Calculated properties

As measured, AlGaO3 (alloy, R-3c) has a band gap of 6.45 eV (film, XPS energy-loss onset). We ran LAK on AlGaO3 (space group C2/c) (ε_biax = +0.8% in the (001) plane) and found that its calculated VBM–CBM gap is 3.93 eV.
When IrWO4 (space group I4_1md) (-1.6% uniaxial strain parallel to [100]) is calculated with r²SCAN, the electronic density of states near the Fermi level (within about 0.4 eV) is 0.421 states/eV per atom and the uniaxial stress σ (positive in tension) is -5.753 GPa.